Calculated properties

Q: What does r2SCAN give for AuCoAs (space group P-62m) (at 7.5 GPa)?
A: The density of states within about 0.2 eV of the Fermi level is 0.561 states/eV per atom, the spin polarisation near the Fermi level is -27.50 % and the largest spin moment on one atom is 1.598 μB.

Task: estimate the PBEsol result for Cd<sub>3</sub>SeTe<sub>2</sub> (space group Imm2, no. 44).
Answer: calculated smallest direct gap 0.495 eV

Task: estimate the vdW-DF-C09 result for Sc2GeSb2S7 (space group P-3m1).
Answer: calculated band gap 0.63 eV

Task: estimate the PBEsol result for Ti<sub>2</sub>VHfO<sub>8</sub> (space group Cmm2, no. 35) (-0.5% equibiaxial strain in (100)) (remark: doubtful).
Answer: spin polarisation near the Fermi level 93.13 %

Q: What does PET-MAD-S 1.6 (machine-learned potential) give for ordered Ge<sub>0.25</sub>Si<sub>0.75</sub>C (space group P3m1, no. 156) (+1.5% equibiaxial strain in (0001), other strain components zero)?
A: The energy relative to the unstrained cell is 8.183 meV/atom and the mean in-plane stress, positive in tension is 7.880 GPa.

Task: estimate the SevenNet-0+D3(BJ) (machine-learned potential) result for Sc<sub>2</sub>H<sub>3</sub>Br<sub>3</sub> (space group R32, no. 155) (remark: without LO-TO splitting).
Answer: top optical phonon 1833 cm⁻¹

Task: estimate the MACE-MPA-0 (machine-learned potential) result for AuIn2 (space group Fm-3m) (+0.5% biaxial strain in the (001) plane).
Answer: energy relative to the unstrained cell 0.273 meV/atom and mean in-plane stress, positive in tension 0.354 GPa

Task: estimate the PBE+D3(BJ) result for MoTaS<sub>4</sub> (space group P-6m2, no. 187) (+1% equibiaxial strain in (0001)).
Answer: lattice constant a 3.260 Å, lattice constant c 11.98 Å, density 6.101 g/cm³, mean distance to the nearest neighbour 2.441 Å, shortest distance from Mo to its first shell of neighbours 2.424 Å and longest distance from Mo to its first shell of neighbours 2.424 Å

Task: estimate the PET-OMat-S (machine-learned potential) result for Ba4Y2ScGaSe10 (space group Cm).
Answer: energy of formation -1.78 eV per atom

Task: estimate the SevenNet-l3i5 (machine-learned potential) result for θ-CuGa<sub>2</sub>.
Answer: energy of formation -0.02 eV per atom

Task: estimate the rVV10 result for Al<sub>2</sub>B<sub>2</sub>N<sub>3</sub>As (space group Pmm2, no. 25).
Answer: calculated smallest direct gap 1.237 eV

Task: estimate the LAK result for FeRuV<sub>2</sub> (space group P4/mmm, no. 123) (remark: doubtful).
Answer: net moment 0.23 μB per atom

Task: estimate the PBE+D3(BJ) result for VSnS4 (space group P2/m) (-1.6% uniaxial strain along [001]).
Answer: lattice constant a 5.456 Å, lattice constant b 3.454 Å, lattice constant c 6.168 Å, density 4.256 g/cm³, mean distance to the nearest neighbour 2.404 Å and shortest distance from V to its first shell of neighbours 2.359 Å

Task: estimate the PBE result for MnGaSe2I (space group P2/m).
Answer: net moment 0.00 μB per atom

Q: What does PBE+D3(BJ) give for KLiH2S2 (space group P-4m2) (at 8 GPa)?
A: The mean electron mass is 0.35 electron masses.

Q: What does EAM (force field) give for Fe (space group I4/mmm) (remark: doubtful)?
A: The volume is 11.9 Å³ per atom.
Experimentally, Fe (Im-3m) has a volume of 11.70 Å³/atom (8 K, diffraction).

Task: estimate the PBE result for Al<sub>3</sub>As<sub>2</sub>Sb (space group I-4m2, no. 119) (+1.5% uniaxial deformation along [001]).
Answer: volume 25.8 Å³ per atom

Q: What does PBE give for CuAu (space group Pm-3m)?
A: The calculated band gap is 0.00 eV.

Q: What does PBE give for ordered Sc<sub>0.5</sub>Al<sub>0.5</sub>N (space group P3m1, no. 156)?
A: The calculated band gap is 3.17 eV.

Q: What does PET-OMAD-S (machine-learned potential) give for W2Rh2C (space group R-3m)?
A: The volume is 12.8 Å³ per atom.

Task: estimate the PET-OMat-S (machine-learned potential) result for MoTaV<sub>2</sub>C<sub>4</sub> (space group C2/m, no. 12).
Answer: energy of formation -0.36 eV per atom

Q: What does PBEsol give for silica (space group Ima2, no. 46) (+1% equibiaxial strain in (001))?
A: The energy relative to the unstrained cell is 0.895 meV/atom and the mean in-plane stress, positive in tension is 1.169 GPa.

Task: estimate the LDA result for PdCuNaH<sub>4</sub> (space group I-4m2, no. 119) (remark: doubtful: it includes the strain energy of another functional's geometry).
Answer: energy of formation -0.04 eV per atom

Task: estimate the HSEsol result for ordered Sc<sub>0.5</sub>In<sub>0.5</sub>N (space group P4/mmm, no. 123) (-2% uniaxial deformation along [110]).
Answer: calculated smallest direct gap 2.117 eV

Q: What does r2SCAN give for ordered W<sub>0.25</sub>Mo<sub>0.75</sub>S<sub>0.75</sub>Te<sub>1.25</sub> (space group Pm, no. 6) (-1.6% equibiaxial strain in (001))?
A: The calculated band gap is 0.88 eV.

Task: estimate the PBEsol result for a two-dimensional crystal of H<sub>2</sub>CdO<sub>2</sub> (biaxially strained in plane by -1%).
Answer: electron affinity 2.05 eV

Task: estimate the GFN1-xTB (tight binding) result for ordered Sn<sub>0.5</sub>Ge<sub>0.5</sub> (space group C2/m, no. 12) (+1.5% equibiaxial strain in (010)).
Answer: volume 20.3 Å³ per atom

Q: What does PBEsol give for L12 Pt<sub>3</sub>Ti (space group Pm-3m, no. 221) (+1.2% equibiaxial strain in (001)) (remark: without LO-TO splitting)?
A: The top optical phonon is 175 cm⁻¹.

Task: estimate the PET-OMAD-S (machine-learned potential) result for MgTl<sub>3</sub> (space group P6<sub>3</sub>/mmc, no. 194) (-3% uniaxial deformation along [11-20]).
Answer: volume 26.3 Å³ per atom

Task: estimate the SevenNet-0 (machine-learned potential) result for Hg2AsI (space group P3m1) (remark: without LO-TO splitting).
Answer: top optical phonon 97 cm⁻¹

Task: estimate the r2SCAN result for cubic GeTe (space group Fm-3m).
Answer: energy of formation 0.00 eV per atom
When GeTe (R3m) is measured, the formation enthalpy is -33.4 kJ/mol (298 K).

Task: estimate the PBE result for Mo<sub>3</sub>TiN<sub>4</sub> (space group P-6m2, no. 187) (+3% equibiaxial strain in (11-20)).
Answer: calculated band gap 0.00 eV